MgLa2TiO6 in P2_1/c / PBEsol (remark: doubtful) / orientationally averaged effective hole mass (harmonic average): 1.278 m_0
Cr3Si-type Nb3Os, +2% uniaxial strain along [001] / PBE / mass density: 11.23 g/cm^3 / avg. NN distance rNN: 2.658 angstrom / min. Os–1NN distance: 2.870 angstrom / longest Os–neighbour distance in the first coordination sphere: 2.927 angstrom / mean transverse strain ε_trans: -0.438 %; vs measured: unstrained Nb3Os (Pm-3n): density 11.59 g/cm³
GeSi7 in Pmm2, +3% shear strain between [100] and [010] / AM05 / E_strain: 2.672 meV per atom / τ: 1.399 GPa
V6Co8Ni8Ge7 in Fm-3m / PBE / atomic volume: 12.2 Å^3/atom
B2NP in P3m1 / LDA (remark: doubtful: it includes the strain energy of another functional's geometry) / formation energy per atom: 0.00 eV/atom
CdMgS2 in Cm / mBJ / computed electronic band gap: 3.55 eV
Cu2BiSbS4 in P2_1/m, +2.4% uniaxial strain along [010], other dimensions held / PBE / average electron effective mass: 0.45 m_0
AgBS2 in R3m / LDA / computed electronic band gap: 0.46 eV
Cd4Zn4STe7 in Cm, +2% biaxial strain in the (100) plane, other dimensions held / PBE / E_strain: 6.777 meV per atom / average in-plane stress (tensile positive): 1.652 GPa
LiCaZn2 in F-43m / PW91 / formation energy per atom: -0.17 eV/atom
SrMoO3 in Pm-3m, at 20 GPa / PBE / atomic volume: 11.7 Å^3/atom
2H delafossite CuAlO2, -4.5% uniaxial strain along [0001] / PBEsol / atomic volume: 9.8 Å^3/atom; vs measured: unstrained CuAlO2 (P63/mmc): volume 9.99 Å³/atom (diffraction)
SnGe13 in Cm, -3% biaxial strain in the (010) plane / PBE / E_strain: 19.48 meV per atom / average in-plane stress (tensile positive): -4.298 GPa
Bi2TiCrO8 in I-4 / PBE (remark: doubtful) / average electron effective mass: 1.88 m_0
Al4PAs3 in Cm, on the lattice of Ga4PAs3 / r2SCAN / orientationally averaged effective hole mass (harmonic average): 0.360 m_0
InAu2Sb3 in Imm2 / PET-MAD-S 1.6 (machine-learned potential) / formation energy per atom: -0.01 eV/atom
Ta2NbSi6 in C222 / PBE / formation energy per atom: -0.50 eV/atom
GeZn2O3 in P3m1 / optB86b-vdW / orientationally averaged effective hole mass (harmonic average): 2.416 m_0
SnSiO4 in P2_1/c, +1% uniaxial strain along [100] / LDA / average electron effective mass: 0.30 m_0
SrCaRu2O6 in I-42m, -0.5% biaxial strain in the (001) plane / PBE / near-Fermi-level density of states (DOS, window half-width ≈ 0.2 eV): 0.441 states/eV per atom / near-EF spin polarization: -45.07 % / largest single-site spin moment (m_max): 1.339 μB / E_strain: 0.578 meV per atom / average in-plane stress (tensile positive): -1.430 GPa
ZrVTi2Si4 in Pmmm / PBEsol / formation energy per atom: -0.51 eV/atom
HfS2 in Fm-3m / SevenNet-l3i5 (machine-learned potential) / atomic volume: 20.2 Å^3/atom
orthorhombic Ag2SO4, -2% biaxial strain in the (100) plane / mBJ / average electron effective mass: 0.56 m_0
WMoS4, two-dimensional crystal, +1% uniaxial strain in its plane, at right angles to a shortest lattice vector / GFN1-xTB (tight binding) / E_strain: 1.201 meV per atom / uniaxial stress (tension positive): 1.150 N/m
BiMn2VO7 in Cm, -2% biaxial strain in the (001) plane / LAK / largest single-site spin moment (m_max): 3.731 μB
Tl2Te5 in I4/m, +1.6% biaxial strain in the (110) plane / r2SCAN+D3(BJ) (remark: doubtful: the gap is so narrow that the bands may be crossed or inverted) / computed direct gap Eg,dir: 0.138 eV
In2NiF4 in I4/mmm / r2SCAN+rVV10 (remark: not the ground state) / atomic volume: 16.0 Å^3/atom
PdAuSn8 in C222, +1% biaxial strain in the (001) plane / PBEsol / longest Pd–neighbour distance in the first coordination sphere: 2.802 angstrom / ε⊥ (normal to the (001) plane): -0.877 %
Pb2CoZnS4 in P4/mmm, at 2 GPa / PBEsol / cell length a: 4.389 angstrom / unit-cell parameter c: 9.597 angstrom / mass density: 5.990 g/cm^3 / avg. NN distance rNN: 2.346 angstrom / min. Zn–1NN distance: 2.116 angstrom / longest Zn–neighbour distance in the first coordination sphere: 2.116 angstrom
PdNiGeSi in Pmn2_1, +1% biaxial strain in the (100) plane, other dimensions held / r2SCAN / near-Fermi-level density of states (DOS, window half-width ≈ 0.2 eV): 0.309 states/eV per atom / E_strain: 2.803 meV per atom / average in-plane stress (tensile positive): 3.171 GPa
AlInGa2O6 in P-3m1, +1% biaxial strain in the (0001) plane / GLLB-SC (remark: doubtful) / orientationally averaged effective hole mass (harmonic average): 2.019 m_0
rhombohedral perovskite BiAlO3, -1.2% uniaxial strain along [0001] / PBEsol / average electron effective mass: 0.41 m_0